First-principles data

r2SCANh run on Mg₁₆PS₁₅ (space group Fmm2) (remark: the magnetic order is undecided) finished: maximum local magnetic moment = 0.40 μ_B, magnetic polarization J = 0.02 T, lowest energy among non-FM spin configurations, referenced to FM = 0.0 meV per magnetic atom
r2SCAN meta-GGA run on Ba₂Cu₄LaO₈ (space group Cmmm) finished: maximum local magnetic moment = 0.49 μ_B, magnetic polarization J = 0.00 T, absolute spin polarisation at the Fermi level = 0.00 %, lowest energy among non-FM spin configurations, referenced to FM = -43.4 meV per magnetic atom
r2SCAN+rVV10 run on Br₆CrTi (space group P3̄1c) finished: maximum local magnetic moment = 2.87 μ_B, magnetic polarization J = 0.00 T, lowest energy among non-FM spin configurations, referenced to FM = -6 meV per magnetic atom
r2SCAN meta-GGA run on Ni4Pt (space group Imma) finished: maximum local magnetic moment = 0.91 μ_B, magnetic polarization J = 0.69 T, absolute spin polarisation at the Fermi level = 78 %, lowest energy among non-FM spin configurations, referenced to FM = 44 meV per magnetic atom
r2SCAN meta-GGA run on Fe₅Pt (space group Cmmm) finished: maximum local magnetic moment = 2.98 μ_B, magnetic polarization J = 2.27 T, absolute spin polarisation at the Fermi level = 31 %, lowest energy among non-FM spin configurations, referenced to FM = 192 meV per magnetic atom
r2SCAN meta-GGA run on Fe10GaAl5 (space group I422) (remark: the magnetic order is undecided) finished: maximum local magnetic moment = 2.68 μ_B, magnetic polarization J = 1.37 T, absolute spin polarisation at the Fermi level = 34 %, lowest energy among non-FM spin configurations, referenced to FM = 3 meV per magnetic atom
r2SCAN+rVV10 run on Ce₃GeTe₂ (space group C2/m) (remark: the magnetic order is undecided) finished: maximum local magnetic moment = 1.04 μ_B, magnetic polarization J = 0.00 T, absolute spin polarisation at the Fermi level = 0.00 %, lowest energy among non-FM spin configurations, referenced to FM = -1 meV per magnetic atom
r2SCAN+rVV10 run on I₆LiMn₂ (space group C2/m) finished: maximum local magnetic moment = 4.30 μ_B, magnetic polarization J = 0.36 T, absolute spin polarisation at the Fermi level = 100 %, lowest energy among non-FM spin configurations, referenced to FM = 4 meV per magnetic atom
r2SCAN meta-GGA run on vanadium antimonate (space group I4₁md) finished: maximum local magnetic moment = 1.51 μ_B, magnetic polarization J = 0.35 T, lowest energy among non-FM spin configurations, referenced to FM = 2 meV per magnetic atom
r2SCAN meta-GGA run on Ni₄UZn (space group F4̄3m) finished: maximum local magnetic moment = 1.53 μ_B, magnetic polarization J = 0.00 T, absolute spin polarisation at the Fermi level = 0.00 %, lowest energy among non-FM spin configurations, referenced to FM = -26 meV per magnetic atom
HSE06 hybrid DFT run on PrMn2O5 (space group Pbam) (remark: 4f moments left out) finished: maximum local magnetic moment = 3.26 μ_B, magnetic polarization J = 0.00 T, lowest energy among non-FM spin configurations, referenced to FM = -11 meV per magnetic atom
r2SCAN meta-GGA run on CoGeLa (space group P4/nmm) finished: maximum local magnetic moment = 1.47 μ_B, magnetic polarization J = 0.00 T, absolute spin polarisation at the Fermi level = 0.00 %, lowest energy among non-FM spin configurations, referenced to FM = -40 meV per magnetic atom
r2SCAN meta-GGA run on Co₉Si₄Sm (space group I4/mcm) (remark: 4f moments left out) finished: maximum local magnetic moment = 1.65 μ_B, magnetic polarization J = 0.69 T, absolute spin polarisation at the Fermi level = 53 %, lowest energy among non-FM spin configurations, referenced to FM = 21 meV per magnetic atom [lab value: saturation moment per atom = 0.1085 μB (2 K, magnetisation at 6 T)]
r2SCAN meta-GGA run on ordered Sr₀.₈₇₅Ca₀.₁₂₅RuF₆ (space group P1̄) (remark: the magnetic order is undecided) finished: maximum local magnetic moment = 1.16 μ_B, magnetic polarization J = 0.00 T, lowest energy among non-FM spin configurations, referenced to FM = 0.0 meV per magnetic atom
r2SCAN meta-GGA run on Magnéli phase O₁₁Ti₆ (space group P1̄) (remark: the magnetic order is undecided) finished: maximum local magnetic moment = 0.34 μ_B, magnetic polarization J = 0.07 T, absolute spin polarisation at the Fermi level = 89 %, lowest energy among non-FM spin configurations, referenced to FM = 0.0 meV per magnetic atom
r2SCAN meta-GGA run on ordered Cu₂FeSn₀.₁₂₅Si₀.₈₇₅Se₄ (space group C2) finished: maximum local magnetic moment = 3.29 μ_B, magnetic polarization J = 0.00 T, lowest energy among non-FM spin configurations, referenced to FM = -16 meV per magnetic atom
r2SCAN meta-GGA run on Al₃CuSc₆ (space group C2/m) finished: maximum local magnetic moment = 0.24 μ_B, magnetic polarization J = 0.00 T, absolute spin polarisation at the Fermi level = 0.00 %, lowest energy among non-FM spin configurations, referenced to FM = -24 meV per magnetic atom
r2SCAN meta-GGA run on FeGaSn (space group I4mm) finished: maximum local magnetic moment = 2.24 μ_B, magnetic polarization J = 0.00 T, absolute spin polarisation at the Fermi level = 0.00 %, lowest energy among non-FM spin configurations, referenced to FM = -81 meV per magnetic atom
DFT (PBEsol) run on Sr7Zr8Sb(BO3)16 (space group P-1) (remark: the magnetic order is undecided) finished: maximum local magnetic moment = 0.24 μ_B, magnetic polarization J = 0.01 T
r2SCAN meta-GGA run on CoFe₃In (space group Cm) finished: maximum local magnetic moment = 3.04 μ_B, magnetic polarization J = 1.72 T, absolute spin polarisation at the Fermi level = 38 %, lowest energy among non-FM spin configurations, referenced to FM = 45 meV per magnetic atom
r2SCAN meta-GGA run on As₂Cs₂Mn (space group Ibam) (remark: the magnetic order is undecided) finished: maximum local magnetic moment = 3.46 μ_B, magnetic polarization J = 0.19 T, absolute spin polarisation at the Fermi level = 100 %, lowest energy among non-FM spin configurations, referenced to FM = 1 meV per magnetic atom
r2SCAN+U run on Gd₂Mo₄O₁₅ (space group P2₁/c) (remark: the magnetic order is undecided) finished: maximum local magnetic moment = 6.86 μ_B, magnetic polarization J = 0.00 T, lowest energy among non-FM spin configurations, referenced to FM = 0.0 meV per magnetic atom
r2SCAN meta-GGA run on Ba₃O₈Ru₂ (space group C2/m) (remark: the magnetic order is undecided) finished: maximum local magnetic moment = 0.43 μ_B, magnetic polarization J = 0.00 T
r2SCAN+U run on AsBa₂₄Mn₇O₄₀ (space group Imm2) (remark: the magnetic order is undecided) finished: maximum local magnetic moment = 3.07 μ_B, magnetic polarization J = 0.02 T, lowest energy among non-FM spin configurations, referenced to FM = -3 meV per magnetic atom
r2SCAN meta-GGA run on Co₈LaSi₅ (space group I4/mcm) finished: maximum local magnetic moment = 1.63 μ_B, magnetic polarization J = 0.60 T, absolute spin polarisation at the Fermi level = 70 %, lowest energy among non-FM spin configurations, referenced to FM = 4 meV per magnetic atom
r2SCAN meta-GGA run on RhTi7(CO3)16 (space group P-1) (remark: the magnetic order is undecided) finished: maximum local magnetic moment = 0.44 μ_B, magnetic polarization J = 0.01 T, lowest energy among non-FM spin configurations, referenced to FM = 0.0 meV per magnetic atom
r2SCAN meta-GGA run on α-O₄Sr₂V (space group I4/mmm) (remark: the magnetic order is undecided) finished: maximum local magnetic moment = 0.79 μ_B, magnetic polarization J = 0.13 T, absolute spin polarisation at the Fermi level = 99 %, lowest energy among non-FM spin configurations, referenced to FM = 0.0 meV per magnetic atom
r2SCAN meta-GGA run on Na7Ti16O32 (space group Pm) (remark: the magnetic order is undecided) finished: maximum local magnetic moment = 0.35 μ_B, magnetic polarization J = 0.14 T, absolute spin polarisation at the Fermi level = 100 %, lowest energy among non-FM spin configurations, referenced to FM = 1 meV per magnetic atom
r2SCAN meta-GGA run on Co₄FeSi₂Ti (space group P4/mmm) finished: maximum local magnetic moment = 3.10 μ_B, magnetic polarization J = 1.03 T, absolute spin polarisation at the Fermi level = 100 %, lowest energy among non-FM spin configurations, referenced to FM = 13 meV per magnetic atom
r2SCAN+rVV10 run on CoN₃Pr₂ (space group Immm) (remark: 4f moments left out) finished: maximum local magnetic moment = 1.48 μ_B, magnetic polarization J = 0.29 T, absolute spin polarisation at the Fermi level = 71 %, lowest energy among non-FM spin configurations, referenced to FM = 11 meV per magnetic atom
r2SCAN meta-GGA run on CsCl-type CdLa (space group Pm3̄m) finished: maximum local magnetic moment = 0.21 μ_B, magnetic polarization J = 0.09 T, absolute spin polarisation at the Fermi level = 33 %, lowest energy among non-FM spin configurations, referenced to FM = 14 meV per magnetic atom
r2SCAN meta-GGA run on GeLaTi (space group P4/nmm) finished: maximum local magnetic moment = 0.89 μ_B, magnetic polarization J = 0.00 T, absolute spin polarisation at the Fermi level = 0.00 %, lowest energy among non-FM spin configurations, referenced to FM = -30 meV per magnetic atom